DFT results

Cd5HgTe6 (P31m) was studied in PBEsol, where its elastic constant C13 equals 27.64 GPa, its elastic constant C33 equals 70.79 GPa, its elastic constant C44 equals 11.48 GPa, its Poisson's ratio (Hill average) equals 0.350, its longitudinal speed of sound in a polycrystal equals 3.102 km/s and its transverse speed of sound in a polycrystal equals 1.488 km/s.

Within TM, MgGa2PbN4 (I-42m) is found to have a mean electron mass of 0.09 electron masses.

Within HISS, Co2N (Pnnm) (+3.6% shear strain between [010] and [100]) (remark: doubtful: it relaxed to a cell whose proportions differ from the given one's by over 8%) is found to have a density of states within about 0.2 eV of the Fermi level of 0.368 states/eV per atom, an energy relative to the unstrained cell of 5.586 meV/atom and a shear stress of 5.707 GPa.

Within r2SCAN, LiYRhAs (F-43m) is found to have a density of 6.930 g/cm³, a mean distance to the nearest neighbour of 2.772 Å, a lattice constant a of 6.401 Å and a mean distance from the As site to its 8 nearest neighbours of 2.772 Å.

Within PBEsol, InNiVBr6 (P312) (remark: not the ground state; without LO-TO splitting) is found to have a top optical phonon of 242 cm⁻¹.

Ca4BiTe2Br (I4/mmm) (pressure: 2 GPa) was studied in PBEsol0, where its calculated smallest direct gap equals 2.130 eV.

Y5Mg (P-6m2) was studied in PBEsol, where its lowest optical phonon at the zone centre (negative if imaginary) equals 36.47 cm⁻¹.

Within WC, Ti3Mo2Zn (Cmmm) is found to have a density of states within about 0.2 eV of the Fermi level of 0.912 states/eV per atom.

Within PBEsol, InAl3P3As (Pmm2) (pressure: 1.5 GPa) is found to have a volume of 22 Å³ per atom.

Within HSE06, Mg6HfO8 (Fm-3m) (at the lattice parameters of Mg6GeO8) is found to have a calculated smallest direct gap of 6.833 eV.

Within r²SCAN+D3(BJ)-ATM, CsRbLiBi (P21/m) (remark: doubtful) is found to have a static permittivity of 11.

Ca3SeO6 (R-3) was studied in PBEsol, where its bulk modulus equals 120 GPa.

Within HSE06, TaTi5C3 (P31m) is found to have a calculated band gap of 0.0 eV.

Within PBEsol, Ti2TaAl5 (Pmm2) is found to have an energy of formation of -0.4 eV per atom.

BaMg2S3 (Immm) was studied in HLE16, where its calculated smallest direct gap equals 3.561 eV.

Within PET-OMat-S (machine-learned potential), InGaAs2 (Cm) is found to have an energy of formation of -0.3 eV per atom.

Within PBEsol, Sc3AlO (Pmmm) is found to have a bulk modulus of 98 GPa.

Within TASK, BaCaIn2AsP (C2/m) is found to have a hole mass (harmonic mean over directions) of 0.640 m_e.

Within HSE06, ScBiS2 (C2/c) (remark: without LO-TO splitting) is found to have a top optical phonon of 360 cm⁻¹.

Within r2SCAN, Ti2Zr4N3 (Cm) (remark: doubtful) is found to have an electron-phonon coupling constant λ of 0.385 and an electrons' mean free path at 300 K of 3.148 nm.

HfGeS (P4/nmm) was studied in HSE06, where its volume equals 17 Å³ per atom. Measurements on HfGeS (P4/nmm) find a volume of 17.25 Å³/atom (diffraction).

V2S (P4/nmm) was studied in HSE03+SOC, where its density of states within about 0.2 eV of the Fermi level equals 0.505 states/eV per atom.

Al3PAs2 (P3m1) (on the lattice of Al3PSb2) was studied in PBEsol, where its lowest optical phonon at the zone centre (negative if imaginary) equals 47.72 cm⁻¹.

Ca2Sc3GaTe8 (Pm) was studied in PET-OMat-S (machine-learned potential) (remark: without LO-TO splitting), where its top optical phonon equals 253 cm⁻¹.